{"formula": "ZrAu₂K₂Te₄", "sg": "#21", "xc": "HSE", "mean atomic volume [A^3/atom]": 33}
{"formula": "YSi", "sg": "#11", "xc": "optPBE-vdW", "mean atomic volume [A^3/atom]": 22}
{"formula": "OsCs₂O₄", "sg": "#121", "xc": "MACE-MPA-0 (machine-learned potential)", "mean atomic volume [A^3/atom]": 29}
{"formula": "OsFeMn₁₀", "sg": "#1", "xc": "GGA-PBEsol", "mean atomic volume [A^3/atom]": 11}
{"formula": "SnTiCd₂Cu₄Se₄Te₄", "sg": "#38", "xc": "PET-OMat-S (machine-learned potential)", "mean atomic volume [A^3/atom]": 27}
{"formula": "SnCuSb", "sg": "#216", "xc": "PET-MAD-S 1.6 (machine-learned potential)", "mean atomic volume [A^3/atom]": 23}
{"formula": "KMgSbBr4Cl2", "sg": "C2", "xc": "SCAN", "mean atomic volume [A^3/atom]": 32}
{"formula": "PdNiAuIn2", "sg": "P3m1", "xc": "GGA-PBEsol", "mean atomic volume [A^3/atom]": 18}
{"formula": "TeO3", "sg": "R-3c", "lab value": "volume 11.27 Å³/atom (diffraction)", "xc": "SevenNet-l3i5 (machine-learned potential)", "mean atomic volume [A^3/atom]": 12}
{"formula": "Sn₄HfS₉Se", "sg": "#8", "xc": "r2SCAN+D3(BJ)-ATM", "mean atomic volume [A^3/atom]": 24}
{"formula": "ordered Cs₀.₅K₀.₅Mg₀.₅Cd₀.₅Sb", "sg": "#25", "xc": "r²SCAN", "mean atomic volume [A^3/atom]": 35}
{"formula": "Rb2SrZn2Se4", "sg": "C2/m", "xc": "MACE-MPA-0 (machine-learned potential)", "mean atomic volume [A^3/atom]": 31}